With PBEsol, we obtain for W2CoB2 (space group Immm, no. 71) (4 GPa) an electronic density of states near the Fermi level (within about 0.2 eV) of 0.471 states/eV per atom.

With r2SCAN, we obtain for LaPd2Ga3 (space group P6/mmm, no. 191) (ε_biax = +2.4% in the (10-10) plane) an electronic density of states near the Fermi level (within about 0.2 eV) of 0.380 states/eV per atom, a strain energy of 13.25 meV atom⁻¹ and a half-trace of the in-plane stress tensor (compression negative) of 4.549 GPa.

Calculations on HfZrCrN3 (space group P3m1, no. 156) with PBEsol (remark: not the ground state) yield an electronic density of states near the Fermi level (within about 0.2 eV) of 0.323 states/eV per atom, a spin polarization near EF of -7.50 % and a highest spin moment of any atom of 1.934 μB.

Calculations on Ti3Nb2Ru5 (space group P2/m) (+1.6% uniaxial strain along [100]) with r2SCAN yield an electronic density of states near the Fermi level (within about 0.2 eV) of 0.651 states/eV per atom, a strain energy of 2.935 meV atom⁻¹ and a stress along the uniaxial loading direction (positive for tension) of 4.042 GPa.

Calculations on Ti2RuCu (space group P21/m) with r2SCAN yield an electronic density of states near the Fermi level (within about 0.2 eV) of 0.836 states/eV per atom.

With PW91, we obtain for ZrNbN2 (space group R-3m, no. 166) an electronic density of states near the Fermi level (within about 0.2 eV) of 0.376 states/eV per atom and a mean Fermi speed of 8.074 10⁵ m/s.

With PBEsol, we obtain for Mg2PtLi (space group P6_3/mmc, no. 194) (in the Mg2PtPb lattice) an electronic density of states near the Fermi level (within about 0.2 eV) of 0.415 states/eV per atom.

With PBE, we obtain for Zr4AlCd (space group P-6m2, no. 187) an electronic density of states near the Fermi level (within about 0.2 eV) of 0.854 states/eV per atom.

With r2SCAN+rVV10, we obtain for a 2D sheet of NbWS2Se2 (+0.75% equibiaxial in-plane strain) an electronic density of states near the Fermi level (within about 0.2 eV) of 0.536 states/eV per atom.

With PBEsol, we obtain for AlB2-type yttrium diboride (space group P6/mmm, no. 191) (ε_biax = -2% in the (0001) plane) an electronic density of states near the Fermi level (within about 0.2 eV) of 0.353 states/eV per atom and a mean Fermi speed of 5.925 10⁵ m/s.

Calculations on purple plague (AuAl2) (space group Fm-3m) (-0.5% uniaxial strain along [111]) with optB88-vdW yield an electronic density of states near the Fermi level (within about 0.2 eV) of 0.312 states/eV per atom, a mean Fermi speed of 10.98 10⁵ m/s, a strain energy of 0.206 meV atom⁻¹ and a stress along the uniaxial loading direction (positive for tension) of -0.675 GPa.

With vdW-DF-cx, we obtain for Cr3Fe3Sn2 (space group P-6m2, no. 187) an electronic density of states near the Fermi level (within about 0.2 eV) of 0.720 states/eV per atom, a spin polarization near EF of 16.94 % and a highest spin moment of any atom of 2.158 μB.

With optB88-vdW, we obtain for NbZn2 (space group Fd-3m, no. 227) (remark: doubtful) an electronic density of states near the Fermi level (within about 0.2 eV) of 0.367 states/eV per atom.

With LDA, we obtain for PbCd4S5 (space group I4/mmm, no. 139) an electronic density of states near the Fermi level (within about 0.2 eV) of 0.097 states/eV per atom.

Calculations on CuGaO2 (copper gallium oxide) (space group R3m, no. 160) (ε_biax = +2.4% in the (10-10) plane) with PBE+D3(BJ) yield an electronic density of states near the Fermi level (within about 0.2 eV) of 0.338 states/eV per atom and a mean Fermi speed of 1.733 10⁵ m/s.

Calculations on TiNb2CN2 (space group P-3m1, no. 164) with r2SCAN yield an electronic density of states near the Fermi level (within about 0.2 eV) of 0.427 states/eV per atom.

With PBEsol, we obtain for Ag2CuSn (space group Pmm2, no. 25) an electronic density of states near the Fermi level (within about 0.2 eV) of 0.260 states/eV per atom.

Calculations on FeNiB2 (space group P2_1/m, no. 11) (uniaxial [100] strain of +1.5%) with rVV10 yield an electronic density of states near the Fermi level (within about 0.2 eV) of 0.384 states/eV per atom.

Calculations on Ga2TeS (space group P4/mmm, no. 123) with PBE yield an electronic density of states near the Fermi level (within about 0.2 eV) of 0.320 states/eV per atom and a mean Fermi speed of 9.348 10⁵ m/s.

Calculations on Zr2RuNiSi2 (space group R-3m, no. 166) with PBEsol yield an electronic density of states near the Fermi level (within about 0.2 eV) of 0.384 states/eV per atom.

With revPBE, we obtain for MnAuSb (space group F-43m, no. 216) (remark: not the ground state) an electronic density of states near the Fermi level (within about 0.2 eV) of 0.426 states/eV per atom, a mean Fermi speed of 4.576 10⁵ m/s, a spin polarization near EF of -30.92 % and a highest spin moment of any atom of 4.294 μB. As measured, MnAuSb (F-43m) has an ordered moment of 4.2 μB (for Mn).

With LDA, we obtain for SrPtZn (space group Ima2, no. 46) (ε_biax = -1.6% in the (001) plane) an electronic density of states near the Fermi level (within about 0.2 eV) of 0.440 states/eV per atom.

With optB88-vdW, we obtain for Zr3NbN4 (space group Cmmm, no. 65) an electronic density of states near the Fermi level (within about 0.2 eV) of 0.376 states/eV per atom.

With WC, we obtain for CSi2 (space group I-4m2, no. 119) an electronic density of states near the Fermi level (within about 0.2 eV) of 0.214 states/eV per atom.